Simulation summary

Calculations on HfTi4C2N3 (R3m) with DFT-PBEsol yield a formation energy from the elements of -1.54 eV atom⁻¹.

With DFT-r2SCAN, we obtain for cesium iodide (CsI) (Fm-3m, cubic) (remark: without LO-TO splitting) a highest optical phonon frequency at Γ of 62 cm⁻¹. Experiment gives CsI (Pm-3m) a highest zone-centre phonon of 63.71 cm⁻¹ (measured phonon dispersion).